| compound | space group | system | experimental value | functional | remark | result |
|---|---|---|---|---|---|---|
| tetragonal InRuZrMg(110) slab | P4mm | film 9.3 angstroms in thickness | - | PBEsol | - | vacuum work function 4.2 eV |
| trigonal NbTaC | P3m1 | - | - | PBE | without LO-TO splitting | highest optical phonon frequency at Γ 630 1/cm |
| trigonal MnCdTe2(10-10) slab | P-3m1 | film 14.7 angstroms in thickness | bulk MnCdTe2 (alloy, F-43m): band gap 2.2 eV (293 K, optical absorption edge) | PBEsol | not the ground state | computed band gap 0.0 eV |
| rhombohedral ordered Sc0.5In0.5N | R-3m | - | - | PBE | - | heat of formation -0.7 eV per atom |